Simulation summary

F6 Lu1 Y1 in P2/m, No. 10 was studied in DFT (PBE) (remark: doubtful), where its harmonic mean of the directional hole effective masses equals 2.216 m_e. Pb4 S3 Te5 Zn4 in P3m1, No. 156 (lattice fixed to that of Hg₄Zn₄S₃Te₅) was studied in DFT (PBEsol), where its average nearest-neighbor distance ⟨dNN⟩ equals 2.573 Å and its average Pb-site bond length (4 nearest neighbors) equals 2.860 Å. Within GLLB-SC, hexagonal yttrium oxide in P3̄m1, No. 164 (pressure: 10 GPa) is found to have a harmonic mean of the directional hole effective masses of 1.078 m_e. Experimentally, TiO2 (P42/mnm) has a volume of 10.39 Å³/atom (300 K, diffraction). fluorite titanium dioxide was studied in DFT (PBEsol), where its cell volume per atom equals 9.1 Å³ per atom. GaAlP2 in P-4m2 (at 1.5 GPa) was studied in DFT (r2SCAN), where its unit cell dimension a equals 3.845 Å, its c lattice constant equals 5.434 Å, its ρ equals 3.279 g cm⁻³ and its average nearest-neighbor distance ⟨dNN⟩ equals 2.354 Å. In experiments on ZrSiO4 (amorphous) at ambient pressure, the band gap is 6.0 eV. Within HSEsol, zirconium silicate (ZrSiO₄) in Cmmm, No. 65 (pressure: 12 GPa) is found to have a calculated VBM–CBM gap of 3.16 eV. Ga4 Ge1 in R3̄m, No. 166 was studied in DFT (r2SCAN), where its calculated Eg (direct) equals 0.601 eV. In experiments on unstrained CdS (P63mc), the hole mass is 0.8 m_e (300 K). Within DFT (PBEsol), wurtzite cadmium sulfide (+1.2% isotropic strain within the (112̄0) plane) is found to have a harmonic mean of the directional hole effective masses of 0.319 m_e, an elastic strain energy of 1.562 meV/atom and a mean in-plane normal stress in the tension-positive convention of 0.995 GPa.